Computed values

rev-vdW-DF2 run on silicon monotelluride (Cmc2_1), (010) in-plane biaxial strain of -2% (remark: without LO-TO splitting) finished: highest zone-center phonon = 511 cm⁻¹
PBEsol run on CdSn3Se4 (P4/mmm), +4.5% shear deformation between [100] and [001] finished: calculated band gap = 0.0 eV
LDA+SOC run on Rh3Au (Pm-3m) finished: density of states within about 0.4 eV of the Fermi level = 1.702 states/eV per atom, largest spin moment on one atom = 0.000 μB
PBEsol run on TiCo2Ge (Fm-3m), (110) in-plane biaxial strain of -1% (remark: without LO-TO splitting) finished: highest zone-center phonon = 269 cm⁻¹
PBEsol run on Ag2ZnGeSeTe3 (Cm) finished: density of states within about 0.2 eV of the Fermi level = 0.134 states/eV per atom
LDA run on YZr2Rh3 (P4/mmm) finished: density of states within about 0.4 eV of the Fermi level = 0.809 states/eV per atom
r2SCAN+rVV10 run on Au2SnSb (R-3m), (11-20) in-plane biaxial strain of +1.5% finished: calculated band gap = 0.0 eV
AM05 run on Nb3CrC4 (Pm-3m), (001) in-plane biaxial strain of -1% finished: magnetic moment = 0.3 μB per atom
HSEsol run on HfTiN (Cmmm) finished: volume = 13 Å³ per atom
PBEsol run on AgBiO2 (P2_1/m) finished: volume = 18 Å³ per atom
rMGGAC run on Al3BN2P2 (P-4m2) (remark: doubtful) finished: hole mass (harmonic mean over directions) = 0.455 m_e
LAK run on HfZrGeN (P-6m2) finished: volume = 16 Å³ per atom
r2SCAN+D3(BJ)-ATM run on moganite (SiO2) (C2/c), +0.5% biaxial strain in the (010) plane finished: volume = 12 Å³ per atom; vs experimental value: unstrained SiO2 (C2/c): volume = 12.67 Å³/atom (298 K, diffraction)
CAM-B3LYP run on Mg2HfO4 (C2/m) finished: calculated band gap = 8.7 eV
r2SCAN run on Si3GeSn2 (I-4m2), (001) in-plane biaxial strain of +2% finished: lattice constant a = 4.225 Å, lattice constant c = 17.32 Å, density = 4.236 g/cm³, mean distance to the nearest neighbour = 2.541 Å, shortest distance from Sn to its first shell of neighbours = 2.595 Å, longest distance from Sn to its first shell of neighbours = 2.598 Å
r2SCAN run on AgBa2Br5 (C2/c) finished: density = 4.904 g/cm³, mean distance to the nearest neighbour = 3.004 Å, lattice constant a = 17.26 Å, lattice constant b = 7.400 Å, lattice constant c = 8.346 Å, β of the conventional cell = 96.53 °
PBEsol+SOC run on VPtS3Te (P3m1) finished: magnetic moment = 0.2 μB per atom
r2SCAN run on Mn4Pd4Ge (I4/mmm) (remark: not the ground state) finished: formation energy = -0.3 eV per atom
DD-r2SCANH run on Zr4PdPt3Ge4 (P-43m) finished: calculated band gap = 1.3 eV
PBEsol run on InAl5P3Sb3 (P3m1) finished: shear modulus (Hill average) = 30.17 GPa, Young's modulus (Hill average) = 77.67 GPa, elastic constant C11 = 102.2 GPa, elastic constant C12 = 40.06 GPa, elastic constant C13 = 34.75 GPa, elastic constant C33 = 124.9 GPa
rev-vdW-DF2 run on Sr3MgCo2O6 (C2) (remark: not the ground state) finished: largest spin moment on one atom = 2.394 μB
AFQMC run on CsBaCO3F (P-6m2) finished: cohesive energy = 5.339 eV/atom
HSE06 run on SrSnCl6 (Fm-3m) finished: calculated smallest direct gap = 3.524 eV
r2SCAN run on In3Ga (Pm-3m) finished: lattice constant a = 4.586 Å, density = 7.130 g/cm³, mean distance to the nearest neighbour = 3.243 Å
MACE-MPA-0 (machine-learned potential) run on Pb4Cd2Se5Te (P-3m1) (remark: without LO-TO splitting) finished: highest zone-center phonon = 166 cm⁻¹
r2SCAN run on Pd6In3Hf2Ga (Cmmm) (remark: without LO-TO splitting) finished: highest zone-center phonon = 174 cm⁻¹
HSE12s run on CaLa2AlO (P4/mmm) finished: calculated band gap = 0.0 eV
PBEsol run on Mg3HgTe4 (P-43m), +3% axial strain in the [001] direction (remark: without LO-TO splitting) finished: highest zone-center phonon = 267 cm⁻¹
G0W0+BSE run on SrZrSeO6 (P312), same cell size and shape as SrZrTeO6 finished: binding energy of the lowest direct exciton = 0.952 eV, refractive index at 589 nm with excitons = 2.001
r2SCAN run on Hf2TaNbSi2 (Immm) finished: volume = 18 Å³ per atom
r2SCAN run on TaMn3Ge2C2 (P3m1) finished: formation energy = -0.2 eV per atom
HSE06 run on TaMo4 (I4/m), +2.4% biaxial strain in the (001) plane finished: density of states within about 0.2 eV of the Fermi level = 0.396 states/eV per atom, energy relative to the unstrained cell = 30.93 meV/atom, mean in-plane stress, positive in tension = 12.45 GPa